DFT results

Within hybrid DFT (HSE06), monoclinic VLaO4 is found to have a calculated minimum direct band gap of 5.25 eV and a calculated SOC-corrected band gap of 5.15 eV. Experiment gives it a band gap of 3.4 eV (monoclinic monazite, powder, 300 K, diffuse reflectance).